Computed values

formula  symmetry  case  functional  remark  calculated band gap [eV]  lab value
MoCrSi₂  #4  +0.8% biaxial strain in the (100) plane  DFT (PBEsol)  -  0.0  -
cubic perovskite PbSnO3  Pm-3m  -  DFT (PBEsol)  doubtful  1.4  PbSnO3 (Fd-3m): band gap 2.8 eV (powder, UV-vis diffuse reflectance)
TaMoP₂Cl₂  #187  at 1 GPa  PBE+D3(BJ)  -  0.0  -
MgPb₂TeO₆  #123  P4/mmm order with 67% unlike pairs  HSE06@PBE  -  2.1  -
GeSi₂O₆  #5  +0.5% biaxial strain in the (001) plane  HSE06@PBE  -  6.5  -
Ta4WN4Cl4  P3m1  -  DFT (PBE)  -  0.0  -
Ba₂AsVO₆  #38  -  HSE06 hybrid DFT  -  0.0  -
TaS2  -  sheet, -1% biaxial strain in its plane  MS2  -  0.0  -
beta-Ga₂O₃  -  -  PBE0@PBE  -  4.7  band gap 5.0 eV (β)
akimotoite (MgSiO₃)  #148  +2% uniaxial strain along [0001]  DFT (PBEsol)  -  5.9  unstrained MgSiO3 (enstatite, Pbca): band gap 8.8 eV (300 K, normal-incidence specular reflectance)
Bi2Se3  Pnma  at 1.5 GPa  HSE06 hybrid DFT  -  1.3  Bi2Se3 (phase not stated) at ambient pressure: band gap 0.3 eV (direct)
CeZr₃  #221  -  r2SCAN meta-GGA  -  0.0  -
HfSiO4  F-43m  -  HSE06@PBE  -  6.4  HfSiO4 (amorphous): band gap 6.0 eV
MgGe3Zn2O6  P3m1  -  vdW-DF-cx  -  0.5  -
ordered PbHf₀.₅Zr₀.₅O₃  #99  +0.8% biaxial strain in the (110) plane  HSE06@PBE  -  3.2  -
Fe₂CoNi  #47  +1% biaxial strain in the (001) plane  DFT-LDA  -  0.0  -
Ag₂HN  #160  -  PBE+D3(BJ)  -  0.0  -
InAlN2O8  C2  -  GW (G0W0 from PBE)  -  5.5  -
ordered Hf₀.₅Zr₀.₅O₂  #65  +3% uniaxial strain along [100], other dimensions held  HSE06@PBE  -  5.5  -
SrY₂Si₂  #99  -  TASK  -  0.6  -
fluorite CaF₂  -  +4.5% shear strain between [001] and [110]  HSEsol  -  9.4  unstrained CaF2 (Fm-3m): band gap 12.0 eV
14H-SiC  -  +3% biaxial strain in the (10-10) plane, other dimensions held  HSE06@PBE  -  2.5  unstrained SiC (phase not stated): band gap 3.23 eV (one of several polytypes)
ordered Mg₀.₂₅Zn₀.₇₅F₂  #71  -  r2SCAN meta-GGA  -  5.0  -
GeSb₂Se₄  #119  at 2 GPa  revPBE  -  0.0  -